| crystal | symmetry | system | experiment | method | remark | top zone-centre optical mode [1/cm] |
|---|---|---|---|---|---|---|
| zinc-blende HgSe | - | uniaxial strain ∥ [111]: -1.5%, transverse dimensions constant | unstrained HgSe (F-43m): highest zone-centre phonon = 133 cm⁻¹ (90 K, Raman scattering) | r2SCAN meta-GGA | without LO-TO splitting | 120 |
| TiNb2Rh3 | P4/mmm | - | - | GGA-PBEsol | without LO-TO splitting | 283 |
| monoclinic ZrSn$_{3}$Se$_{8}$ | P2/m, monoclinic | - | - | r2SCAN+D3(BJ) | without LO-TO splitting | 261 |
| CsSrSb2As2 | Pm | - | - | MACE-MPA-0 (machine-learned potential) | without LO-TO splitting | 180 |
| trigonal Be$_{2}$HgZnSe$_{4}$ | P3m1, trigonal | - | - | PET-OMat-S+D3(BJ) (machine-learned potential) | without LO-TO splitting | 552 |
| tetragonal CsBaCl$_{3}$ | P4/mbm, tetragonal | - | - | GGA-PBEsol | without LO-TO splitting | 218 |
| monoclinic RbNaTeBr$_{4}$Cl$_{2}$ | C2, monoclinic | - | - | HSE12 | without LO-TO splitting | 258 |
| MoSe2 | P42/mnm | - | MoSe2 (2H, P63/mmc): highest zone-centre phonon = 353 cm⁻¹ (few layers, film, 2 layers, 300 K, confocal Raman) | GGA-PBEsol | without LO-TO splitting | 285 |
| antiperovskite Ca3SnO | Pm-3m | +0.75% biaxial strain in the (110) plane | - | PET-OMat-S+D3(BJ) (machine-learned potential) | without LO-TO splitting | 299 |
| tetragonal CrNi$_{4}$ | I4/m, tetragonal | - | - | r2SCAN meta-GGA | without LO-TO splitting | 290 |
| rhombohedral In$_{3}$Ga$_{2}$P$_{2}$Sb$_{3}$ | R3m, rhombohedral | at the lattice parameters of In$_{3}$Al$_{2}$P$_{2}$Sb$_{3}$ | - | MACE-MPA-0+D3(BJ) (machine-learned potential) | without LO-TO splitting | 332 |
| monoclinic K$_{2}$TeS$_{3}$ | Cc, monoclinic | - | K2TeS3 (P21/c): highest zone-centre phonon = 371 cm⁻¹ (far-infrared spectroscopy) | PET-OMAD-S (machine-learned potential) | without LO-TO splitting | 344 |